DFT results

Q: What does r²SCAN give for potassium oxalate (Pbam)?
A: The formation energy per atom is -1.68 eV atom⁻¹.
In experiments on it, the formation enthalpy is -1347 kJ/mol, or -1.745 eV/atom (powder, 298.15 K, solution calorimetry).

Task: estimate the r2SCAN+U+rVV10 result for MnF2·H2O (Amm2).
Answer: formation energy per atom -2.01 eV atom⁻¹

Task: estimate the r²SCAN result for SrAlSiH (P3m1).
Answer: formation energy per atom -0.53 eV atom⁻¹

Task: estimate the GGA-PBE result for Ti2TaNb2Ru5 (R-3m).
Answer: formation energy per atom -0.43 eV atom⁻¹

Task: estimate the r²SCAN result for perovskite RbPdF3.
Answer: formation energy per atom -2.14 eV atom⁻¹

Task: estimate the r²SCAN result for Li2MgSn (F-43m).
Answer: formation energy per atom -0.40 eV atom⁻¹

Q: What does r2SCAN+U give for Lu2Cr3O12 (P1)?
A: The formation energy per atom is -2.35 eV atom⁻¹.

Task: estimate the r2SCAN+D4 result for PCl4 (Cm).
Answer: formation energy per atom -0.78 eV atom⁻¹

Task: estimate the vdW-DF-cx result for yttrium oxyiodide (P4/nmm).
Answer: formation energy per atom -2.85 eV atom⁻¹

Task: estimate the r2SCAN+rVV10 result for Y3SbSe6 (P21/m).
Answer: formation energy per atom -1.64 eV atom⁻¹

Task: estimate the rev-vdW-DF2 result for TlHg2AuO4 (I4/m).
Answer: formation energy per atom -0.34 eV atom⁻¹

Q: What does r²SCAN give for Sr2CaSnSe4 (Cmmm)?
A: The formation energy per atom is -1.83 eV atom⁻¹.

Task: estimate the r2SCAN+D4 result for Bi2AlI5 (P21/m).
Answer: formation energy per atom -0.51 eV atom⁻¹

Task: estimate the r²SCAN result for KBaZn2P2 (P63/mmc) (no spin).
Answer: formation energy per atom -0.70 eV atom⁻¹

Task: estimate the r²SCAN result for BiCdF6 (R-3).
Answer: formation energy per atom -2.26 eV atom⁻¹

Q: What does r2SCAN+rVV10 give for LuAlCl6 (C2/c)?
A: The formation energy per atom is -2.19 eV atom⁻¹.

Q: What does r2SCAN+U give for Na2MgMnO4 (P2/m)?
A: The formation energy per atom is -2.21 eV atom⁻¹.

Q: What does r²SCAN give for Ca5Cu2N6 (I4/mmm)?
A: The formation energy per atom is -0.63 eV atom⁻¹.

Q: What does r2SCAN+U give for Li3Fe2O5 (C2/m)?
A: The formation energy per atom is -1.88 eV atom⁻¹.

Q: What does r2SCAN+U give for NaV2O4 (P21/m)?
A: The formation energy per atom is -2.40 eV atom⁻¹.

Q: What does r²SCAN give for KNaMnO2 (Cccm)?
A: The formation energy per atom is -1.64 eV atom⁻¹.

Task: estimate the r²SCAN result for Na2SnS3 (Cc).
Answer: formation energy per atom -0.97 eV atom⁻¹

Q: What does r²SCAN give for gadolinium dicarbide (Cmcm)?
A: The formation energy per atom is -0.28 eV atom⁻¹.
When GdC2 (I4/mmm) is measured, the formation enthalpy is -25 kcal/mol, or -0.361 eV/atom (298 K).

Q: What does r2SCAN+U give for Rb2NiMnCl6 (P4/mmm)?
A: The formation energy per atom is -1.72 eV atom⁻¹.

Task: estimate the r²SCAN result for YMnNi (Imma).
Answer: formation energy per atom -0.23 eV atom⁻¹

Q: What does r2SCAN+rVV10 give for cadmium diarsenide (Pna21)?
A: The formation energy per atom is -0.11 eV atom⁻¹.
As measured, CdAs2 (tetragonal, I4122) has a formation enthalpy of -17.5 kJ/mol (298 K).

Task: estimate the GGA-PBE result for Cu3Be2B2S7 (C2).
Answer: formation energy per atom -0.53 eV atom⁻¹

Task: estimate the GGA-PBE result for KLuOF2 (P4/mmm).
Answer: formation energy per atom -3.22 eV atom⁻¹

Task: estimate the GGA-PBE result for Pb6Ge4Te5S5 (Cm).
Answer: formation energy per atom -0.34 eV atom⁻¹

Task: estimate the r2SCAN+rVV10 result for ditellurium iodide (P4/mmm).
Answer: formation energy per atom 0.08 eV atom⁻¹

Q: What does GGA-PBE give for Ba2LuBiO6 (I4/m)?
A: The formation energy per atom is -2.41 eV atom⁻¹.

Q: What does r2SCAN+U give for TiSnF6 (R-3)?
A: The formation energy per atom is -3.15 eV atom⁻¹.